Computed values

orthorhombic HfTaNb2Si8 (Imm2, no. 44) / GGA-PBEsol / density: 7.074 g/cc / mean nearest-neighbor separation: 2.520 angstrom / lattice parameter along the a axis: 3.561 angstrom / unit-cell edge length b: 7.178 angstrom / c: 14.14 angstrom / average distance from the Ta site to its 10 nearest neighbors: 2.715 angstrom
cubic NbMo (Pm-3m, no. 221) / GGA-PBE / density: 9.309 g/cc / mean nearest-neighbor separation: 2.797 angstrom / lattice parameter along the a axis: 3.230 angstrom / average distance from the Nb site to its 8 nearest neighbors: 2.797 angstrom
Hg3As2 (Pn-3m) / GGA-PBEsol / density: 9.370 g/cc / mean nearest-neighbor separation: 2.786 angstrom / lattice parameter along the a axis: 6.434 angstrom / average distance from the Hg site to its 4 nearest neighbors: 2.786 angstrom
orthorhombic BaSrZrSnO6 (Pmmm, no. 47) / GGA-PBEsol / density: 6.260 g/cc / mean nearest-neighbor separation: 2.228 angstrom / lattice parameter along the a axis: 4.147 angstrom / unit-cell edge length b: 5.820 angstrom / c: 5.834 angstrom / average distance from the Sn site to its 6 nearest neighbors: 2.058 angstrom
BaCuP (P63/mmc) / GGA-PBE / density: 5.437 g/cc / mean nearest-neighbor separation: 2.739 angstrom / lattice parameter along the a axis: 4.216 angstrom / c: 9.200 angstrom / average distance from the Ba site to its 12 nearest neighbors: 3.349 angstrom; vs expt.: a = 4.239 Å (X-ray diffraction)
trigonal As2O3 (P-3m1, no. 164) / r²SCAN / density: 5.677 g/cc / mean nearest-neighbor separation: 2.089 angstrom / lattice parameter along the a axis: 3.557 angstrom / c: 5.282 angstrom / average distance from the As site to its 4 nearest neighbors: 2.117 angstrom; vs expt.: As2O3 (cubic, Fd-3m): density = 3.86 g/cm³
cubic MgO (Fm-3m, no. 225), (001)-plane biaxial strain: -1.2% / GGA-PBE / density: 3.551 g/cc / mean nearest-neighbor separation: 2.098 angstrom / shortest bond length from O to its first coordination sphere: 2.098 angstrom / longest O–neighbour distance in the first coordination sphere: 2.141 angstrom / out-of-plane strain normal to (001): 0.823 %; vs expt.: unstrained MgO (periclase, Fm-3m): density = 3.6 g/cm³ (specific gravity)
tetragonal Ta (I4/mmm, no. 139) / GGA-PBE / density: 16.13 g/cc / mean nearest-neighbor separation: 2.798 angstrom / lattice parameter along the a axis: 2.798 angstrom / c: 4.760 angstrom / average distance from the Ta site to its 12 nearest neighbors: 2.996 angstrom; vs expt.: Ta (cubic, Im-3m): density = 16.6 g/cm³